At the r2SCAN meta-GGA level, ZnP2 [Pna21] shows an energy offset between the first and second valence bands of 0.00 eV.

According to r2SCAN + SOC, Na2SrThBr8 [P2/m] has a valence-band spin splitting of 0.00 meV, a valence-band spin-splitting coefficient α of 0.00 eV Å, a spin-splitting energy ΔE (CB) of 0.00 meV and a k-linear conduction-band spin-splitting coefficient of 0.00 eV Å.

At the r2SCAN + SOC level, CrMnRhSi [F-43m] shows a spin magnetization of 0.46 T.

According to r2SCAN+rVV10 shifted to the HSE06 gap, Mg3MnSe4 [P-43m] has a n(0) of 2.14, a high-frequency dielectric constant of 4.58, a refractive index at a wavelength of 589 nm of 2.23, a ν_d of 16, an absorption threshold for vertical transitions at α = 1 μm⁻¹ of 3.36 eV and a theoretical onset–gap separation (E_onset − E_gap) of 0.07 eV.

According to r2SCAN meta-GGA, Sc2PtZn16 [R3m] has a mean Bader charge on scandium atoms of 1.55 e, a mean Bader charge on platinum atoms of -1.21 e and a mean Bader charge on zinc atoms of -0.12 e.

According to r2SCAN meta-GGA, Na5GeAs3 [P21/c] has an occupied As 4p band center relative to the valence band maximum of -1.50 eV.

At the r2SCAN+rVV10 level, C8H9BrN2O4 [P-1] shows a V/N of 10.0 Å³ per atom. Measurements on it find a volume of 10.47 Å³/atom (100 K, diffraction).

According to r2SCAN meta-GGA, La2TlGe2 [P4/mbm] has an interband ε_2 at 0.5 eV of 15, an interband ε_2 at 0.75 eV of 21, an interband ε_2 at 1 eV of 28, an interband ε_2 at 1.25 eV of 35, an interband ε_2 at 1.5 eV of 26 and an interband ε_2 at 2 eV of 22.

At the r2SCAN+rVV10 level, BaSr2As6 [Cmmm] shows a barium 5d density of states at the Fermi energy per eV per barium atom of 0.29, a strontium 4d density of states at the Fermi energy per eV per strontium atom of 0.14, an arsenic 4s density of states at the Fermi energy per eV per arsenic atom of 0.018 and an arsenic 4p density of states at the Fermi energy per eV per arsenic atom of 0.31.

At the r2SCAN+rVV10 level, Np2H2BrCl3 [Pm] shows an effective mass of electrons of 11.00 mₑ.

According to r2SCAN meta-GGA, Ca2CoRu3B4 [P-4m2] has an average Bader volume of Ca of 13.9 Å^3, an average Bader volume of Co of 14.1 Å^3, an average Bader volume of Ru of 19.0 Å^3 and an average Bader volume of B of 12.3 Å^3.

According to r2SCAN meta-GGA, Co8N [Fm-3m] has a d ln M/d ln V of 0.57 and a bulk modulus under hydrostatic loading of 226 GPa.

According to r2SCAN meta-GGA, BaNiSn [Pnma] has a DOS at E_F of 0.66 per eV per atom.

According to r2SCAN+U, Mn3B7O13F [R3c] has an energy above hull (E_hull) of 0.0 meV/atom and a density of 3.38 g/cm3.

At the r2SCAN+rVV10 level, arsenolite (As4O6) [Fd-3m] shows a C11 of 25.8 GPa, a C12 of 8.9 GPa and a C44 of 13.7 GPa.

At the r2SCAN meta-GGA level, ScZrTa2C4 [I4/mmm] shows a nearest-neighbour Sc–C distance of 2.26 Å, a nearest-neighbour Ta–C distance of 2.26 Å and a nearest-neighbour Zr–C distance of 2.27 Å.